First-principles data

formula & symmetry & system & method & remark & magnetic moment [μB per atom] & measured \\
\hline
CoPd & R-3m, no. 166 & under 9 GPa pressure & DFT (r2SCAN) & - & 1.10 & CoPd (alloy, Fm-3m) at ambient pressure: saturation moment per atom = 1.165 μB (magnetic induction) \\
alpha-manganous sulfate & - & - & LDA+U & - & 0.83 & - \\
Hf2MnPt9 & I4/mmm & - & DFT (r2SCAN) & not the ground state & 0.41 & - \\
Fe4Ga3Zn & R-3m, no. 166 & [1-100] axis strained by -2.4%, remaining dimensions unchanged & HISS & - & 1.26 & - \\
FeMg2O4 & Cmmm, no. 65 & parallel spin configuration & WC & - & 0.29 & - \\
IrCo5 & P-62m & - & DFT (LDA) & - & 1.31 & - \\
CrHf6OsRu4 & Immm, no. 71 & - & DFT (r2SCAN) & - & 0.14 & - \\
CuF6KNaRb & F-43m, no. 216 & - & hybrid DFT (HSE06) & - & 0.20 & - \\
MnO8V3Zn2 & R-3m, no. 166 & (0001) biaxial strain, ε = -1.5% & hybrid DFT (HSE06) & - & 0.71 & - \\
Ta2Fe3Co & R-3m & spins 120° order & DFT-PBEsol & - & 0.00 & - \\
C2LiO6V & R-3, no. 148 & - & HSEsol & - & 0.20 & - \\
Al2GaMn & I4/mmm, no. 139 & - & PBEsol+SOC & - & 0.46 & - \\
Cl5MnSc & C2/c, no. 15 & ↑↓↑↓ spin order & LDA+U & doubtful: it relaxed to a cell whose proportions differ from the given one's by over 8% & 0.00 & - \\
Sr2Mn2OSe2F2 & I4/mmm & spins ferromagnetic & DFT (r2SCAN) & - & 1.11 & - \\
F6ReSn & R-3, no. 148 & lattice parameters set to PbReF6 values & DFT (LDA) & - & 0.38 & - \\
BaFe2O6Sr & P4/mmm, no. 123 & - & DFT-PBEsol & - & 0.72 & - \\
LaCrH6 & R-3m & - & optB86b-vdW & not the ground state & 0.38 & - \\
BaVI4 & P2/m & spins up-up-down & DFT (LDA) & - & 0.17 & - \\
O3Sr2V & C2/m, no. 12 & - & AM05 & - & 0.00 & - \\
Co3Eu2RuSi4 & C222, no. 21 & - & DFT-PBEsol & - & 1.36 & - \\
Hf2S10SnV2 & P-3m1, no. 164 & lattice parameters set to Hf2SnV2Se10 values & DFT (LDA) & - & 0.14 & - \\
CoFePb & P6_3/mmc, no. 194 & - & DFT-PBEsol & - & 1.12 & - \\
FeGe2 (iron digermanide) & P4/mmm, no. 123 & (110)-layered antiferromagnetic order & MS0 & - & 0.00 & - \\
Ba5O14V5 & P-3m1, no. 164 & - & vdW-DF2 & - & 0.21 & - \\